AlAsSiSe [P3m1], under uniaxial strain of +1% in the [11-20] direction | HSE06+D3 | theoretical lowest direct band-gap energy E_dir 2.318 eV | energy relative to the unstrained structure 0.846 meV per atom | axial stress under uniaxial loading (tensile positive) 1.090 GPa
Ca2In3GaTe8 [Pm] | DFT-PBEsol | theoretical lowest direct band-gap energy E_dir 1.002 eV
LaFBr2 [P6_3/mmc], +1.5% strain along the [11-20] axis, no transverse cell relaxation | rVV10 | theoretical lowest direct band-gap energy E_dir 3.345 eV
Sr2CdBiSb [Cmc2_1] | DD-RSH-CAM | theoretical lowest direct band-gap energy E_dir 0.789 eV
NaZn2AlS4 [I-42m] | hybrid DFT (HSE06) | theoretical lowest direct band-gap energy E_dir 3.638 eV
GaAl3P3Sb [Cm], under uniaxial strain of -3% in the [010] direction | DFT (LDA) (remark: doubtful: the gap is so narrow that the bands may be crossed or inverted) | theoretical lowest direct band-gap energy E_dir 0.060 eV
Sc2S3 [Immm], in the Sc2Se3 lattice | DFT-PBEsol | theoretical lowest direct band-gap energy E_dir 1.696 eV; vs measured: Sc2S3 (Fddd): optical gap = 2.53 eV (at an unstated temperature, by diffuse reflectance, on a powder)
LiC2O2 [C2/m], under biaxial strain of +2% in the (010) plane | HISS | theoretical lowest direct band-gap energy E_dir 4.835 eV | energy relative to the unstrained structure 2.724 meV per atom | half-trace of the in-plane stress tensor (compression negative) 1.919 GPa
orthorhombic CaF2 | hybrid DFT (HSE06) | theoretical lowest direct band-gap energy E_dir 9.859 eV; vs measured: CaF2 (Fm-3m): smallest direct gap = 12.1 eV (far-UV reflectance)
Au2SiSe3 [Cmc21] | DD-RSH-CAM | theoretical lowest direct band-gap energy E_dir 2.858 eV
Na2Ga2O2SSe [Pm], under biaxial strain of +2% in the (001) plane | evGW0@r2SCAN | theoretical lowest direct band-gap energy E_dir 4.567 eV
Sc4TiO8 [C2/m], +1.5% biaxial strain in the (010) plane | hybrid DFT (HSE06) | theoretical lowest direct band-gap energy E_dir 4.639 eV | energy relative to the unstrained structure 4.639 meV per atom | half-trace of the in-plane stress tensor (compression negative) 3.990 GPa
open-framework Si (Si24), under uniaxial strain of +0.8% in the [010] direction | GFN1-xTB (tight binding) | theoretical lowest direct band-gap energy E_dir 0.563 eV; vs measured: unstrained Si (Cmcm): smallest direct gap = 1.39 eV (powder, optical absorption edge)
Mg4CdZnO6 [P-3m1], -1.6% uniaxial strain along [0001] | hybrid DFT (HSE06) | theoretical lowest direct band-gap energy E_dir 3.993 eV
CdZnSSe [Pmm2], under biaxial strain of -1.2% in the (001) plane | PBE0 | theoretical lowest direct band-gap energy E_dir 2.652 eV; vs measured: Cd0.5Zn0.5S0.5Se0.5 (wurtzite, P63mc): band gap = 2.45 eV (film, 300 K, optical transmission)
NbIrSi [F-43m] | DFT (LDA) | theoretical lowest direct band-gap energy E_dir 0.844 eV
InNbO4 [Pnc2] | r2SCAN+D3(BJ)-ATM | theoretical lowest direct band-gap energy E_dir 3.871 eV
In2GaP3 [P3m1], under biaxial strain of -2.25% in the (0001) plane, other dimensions fixed | hybrid DFT (HSE06) | theoretical lowest direct band-gap energy E_dir 1.605 eV
ScAgO2 [P63/mmc], at 12 GPa | GW (G0W0 from r2SCAN) | theoretical lowest direct band-gap energy E_dir 3.998 eV
NaYOsH6 [F-43m], under 12 GPa | hybrid DFT (HSE06) | theoretical lowest direct band-gap energy E_dir 4.388 eV
BaWSe4 [I4_1/amd] | hybrid DFT (HSE06) | theoretical lowest direct band-gap energy E_dir 1.770 eV
Ba2BiTaO6 [R-3], under 20 GPa | DSH | theoretical lowest direct band-gap energy E_dir 3.812 eV; vs measured: Ba2BiTaO6 (R-3): band gap = 3.2 eV (film, 40 nm, optical absorption)
CsNO2 [Imm2] | Hartree-Fock | theoretical lowest direct band-gap energy E_dir 13.19 eV
NaLi3B2F10 [C2/m], +1% biaxial strain in the (001) plane, other dimensions held | hybrid DFT (HSE06) | theoretical lowest direct band-gap energy E_dir 9.540 eV | energy relative to the unstrained structure 0.719 meV per atom | half-trace of the in-plane stress tensor (compression negative) 1.032 GPa
CaBiAsO6 [P312], under biaxial strain of +0.5% in the (11-20) plane | RS-DDH | theoretical lowest direct band-gap energy E_dir 4.138 eV
Al4BiAsSb2 [R3m] | SCAN0 | theoretical lowest direct band-gap energy E_dir 1.529 eV
LaNiSb [F-43m] | DFT-PBEsol | theoretical lowest direct band-gap energy E_dir 0.824 eV
RbCdP [P63/mmc], on the lattice of KCdP | B3LYP | theoretical lowest direct band-gap energy E_dir 1.396 eV
CsCl2 [C2/m] | GW (G0W0 from r2SCAN) | theoretical lowest direct band-gap energy E_dir 4.903 eV
NaTlSSe [I2_12_12_1] | HISS+SOC | theoretical lowest direct band-gap energy E_dir 2.059 eV
SnGe3Si6 [R3m], under biaxial strain of +2.4% in the (0001) plane, other dimensions fixed | hybrid DFT (HSE06) | theoretical lowest direct band-gap energy E_dir 0.633 eV | energy relative to the unstrained structure 15.78 meV per atom | half-trace of the in-plane stress tensor (compression negative) 4.491 GPa
BeZnSe2 [P3m1], under uniaxial strain of -3% in the [0001] direction | DFT (r2SCAN) | theoretical lowest direct band-gap energy E_dir 3.047 eV